Q: What does PBE give for InGaAl2N4 (I-4) (remark: doubtful: it includes the strain energy of another functional's geometry)?
A: The formation enthalpy is -0.7 eV/atom.

Q: What does PBEsol give for half-Heusler PdSbSc (remark: without LO-TO splitting)?
A: The highest phonon wavenumber at q = 0 (without LO–TO splitting) is 219 cm⁻¹.

Q: What does r²SCAN give for B2 AlIr (remark: doubtful)?
A: The average DOS within approximately ±0.2 eV of the Fermi level is 0.232 states/eV per atom.

Q: What does rVV10 give for B2 CoAl (Pm-3m) (-1.5% biaxial strain in the (001) plane)?
A: The mean atomic volume is 12 A^3/atom.

Task: estimate the PBE result for InN2Sc (#160) (remark: without LO-TO splitting).
Answer: highest phonon wavenumber at q = 0 (without LO–TO splitting) 573 cm⁻¹

Task: estimate the PBEsol result for GaHSiSr (#156) (remark: doubtful).
Answer: average nearest-neighbor distance ⟨d_NN⟩ 2.098 angstrom, shortest H–neighbor distance in the first coordination shell 1.757 angstrom and maximum distance from H to its first-shell neighbors 1.757 angstrom

Q: What does PBEsol give for CdGeO3 ilmenite (R-3)?
A: The theoretical E_g (direct) is 1.753 eV.

Q: What does PBE give for beta-CSi?
A: The harmonic average of the effective mass of holes over crystal directions is 0.494 m₀.
Experimentally, CSi (F-43m) has a hole mass of 0.45 m_e (3C).

Q: What does MS2 give for Au (#225)?
A: The mean atomic volume is 17 A^3/atom.
As measured, it has a volume of 16.96 Å³/atom (diffraction).

Task: estimate the r²SCAN result for delta′-Al3Li (#221).
Answer: bulk resistivity at room temperature 5 μΩ-cm

Task: estimate the PBE result for CdS (P63/mmc) (remark: doubtful: it includes the strain energy of another functional's geometry).
Answer: energy relative to wurtzite 179.3 meV atom⁻¹

Q: What does PBEsol give for AlInNSb (#160)?
A: The mean atomic volume is 21 A^3/atom.

Q: What does PBE give for Li8SnO6 (R-3)?
A: The theoretical E_g (direct) is 4.183 eV.

Task: estimate the PBEsol result for LaPb3Te4 (#221).
Answer: formation enthalpy -0.6 eV/atom

Q: What does LDA give for BNi (#63) ((100) biaxial strain, ε_∥ = -3.6%, ε_⊥ = 0)?
A: The average DOS within approximately ±0.2 eV of the Fermi level is 0.259 states/eV per atom, the mean Fermi speed is 4.650 10⁵ m/s, the E_strain is 48.65 meV atom⁻¹ and the ⟨σ_∥⟩ (tension positive) is -31.01 GPa.

Q: What does MACE-MPA-0 (machine-learned potential) give for rock-salt SbSc?
A: The mean atomic volume is 26 A^3/atom.
Experiment gives SbSc (Fm-3m) a volume of 25.05 Å³/atom (diffraction).

Q: What does PBEsol give for HfN2Ta (#187)?
A: The bulk resistivity at room temperature is 22 μΩ-cm.

Task: estimate the PET-MAD-S 1.6 (machine-learned potential) result for As2BGa (#115) (-3.6% strain along [110], no Poisson relaxation).
Answer: E_strain 12.07 meV atom⁻¹ and uniaxial stress (+ tensile, − compressive) -5.997 GPa

Task: estimate the PBEsol result for zinc-blende CdTe (F-43m) (-2% uniaxial strain along [111]) (remark: without LO-TO splitting).
Answer: highest phonon wavenumber at q = 0 (without LO–TO splitting) 145 cm⁻¹
Experimentally, unstrained CdTe (F-43m) has a highest zone-centre phonon of 141 cm⁻¹ (Raman scattering).

Task: estimate the LDA result for AgMo3 (#221).
Answer: mean atomic volume 15 A^3/atom

Task: estimate the MACE-MPA-0 (machine-learned potential) result for MoNTi (#160) (at the lattice parameters of TiMoC) (remark: without LO-TO splitting).
Answer: highest phonon wavenumber at q = 0 (without LO–TO splitting) 454 cm⁻¹

Task: estimate the PBEsol result for ZB AsGa (ε_biax = +4.5% in the (001) plane).
Answer: mean atomic volume 24 A^3/atom
In the lab, unstrained AsGa (F-43m) shows a volume of 22.59 Å³/atom (diffraction).

Task: estimate the PBEsol result for B2 AuLu (#221) (ε_biax = -1.5% in the (001) plane) (remark: doubtful).
Answer: E_strain 5.030 meV atom⁻¹

Task: estimate the PBEsol result for BeSe2Zn (#160) (ε_biax = +1% in the (0001) plane).
Answer: lattice strain Δd/d_0 of the (0001) planes -0.527 %

Task: estimate the r²SCAN result for hexagonal Na3P (P63/mmc) (+2% biaxial strain in the (0001) plane).
Answer: theoretical E_g (direct) 0.891 eV

Q: What does r²SCAN give for C2Mg (#139)?
A: The mean atomic volume is 12 A^3/atom.

Task: estimate the r²SCAN result for C2MoW (#187).
Answer: mean atomic volume 10 A^3/atom

Q: What does PBEsol give for GaN3Sc2 (#164) (remark: without LO-TO splitting)?
A: The highest phonon wavenumber at q = 0 (without LO–TO splitting) is 647 cm⁻¹.

Task: estimate the PBEsol result for rock-salt CHf.
Answer: Poisson's ratio (Hill) 0.202, longitudinal sound speed in the polycrystalline material 6.269 km/s, transverse elastic wave velocity in the polycrystal 3.830 km/s and Debye temperature from elastic constants 546.9 K
When it is measured, the Poisson's ratio is 0.18 (cubic) and the Debye temperature is 552 K (NaCl type, from elastic constants).

Task: estimate the LAK result for AuZnAs (F-43m).
Answer: mean atomic volume 20 A^3/atom

Task: estimate the PBEsol result for hexagonal close-packed Os.
Answer: mean atomic volume 14 A^3/atom
When it is measured, the volume is 13.98 Å³/atom (diffraction).

Task: estimate the GW (G0W0@PBE) result for MgZnSe2 (P3m1).
Answer: theoretical band-gap energy 2.9 eV